We ran SevenNet-0 (machine-learned potential) on tetragonal Ba₂SnTiO₆ [P4mm] and found that its formation energy is -2.69 eV atom⁻¹. As measured, Mg2Si (Fm-3m) has a formation enthalpy of -67 kJ/mol. We ran GGA-PBE on Mg2Si [Fm-3m] and found that its formation energy is -0.15 eV atom⁻¹. When tetragonal Li₄AgF₅ [I4/mmm] is calculated with r²SCAN (remark: doubtful: it includes the strain energy of another functional's geometry), the formation energy is -2.67 eV atom⁻¹. When tetragonal VNbO₄ [P-42₁m] is calculated with GGA-PBE (remark: doubtful: it includes the strain energy of another functional's geometry), the formation energy is -2.49 eV atom⁻¹. We ran optB88-vdW on PtReS4 [P2/m] and found that its formation energy is -0.46 eV atom⁻¹. When orthorhombic ordered In₀.₇₅Al₀.₂₅P₀.₇₅As₀.₂₅ [Pmmm] is calculated with DFT-LDA, the formation energy is -0.09 eV atom⁻¹. When trigonal Ga₃Ti₂AlO₉ [P-3m1] is calculated with MACE-MPA-0 (machine-learned potential), the formation energy is -2.08 eV atom⁻¹. We ran MACE-MPA-0 (machine-learned potential) on trigonal ordered Ga₀.₅Al₀.₅N [P3m1] and found that its formation energy is -0.99 eV atom⁻¹. When cubic CaGa₅ [F-43m] is calculated with GGA-PBE, the formation energy is -0.19 eV atom⁻¹. When orthorhombic GeSiCSn [Pmm2] is calculated with PET-OMat-S (machine-learned potential), the formation energy is 0.42 eV atom⁻¹. We ran GGA-PBE on monoclinic ordered Ge₀.₅Si₀.₅O₂ [P2₁] and found that its formation energy is -2.20 eV atom⁻¹. We ran PBE+U on weberite-type Na₂NiGaF₇ and found that its formation energy is -2.85 eV atom⁻¹.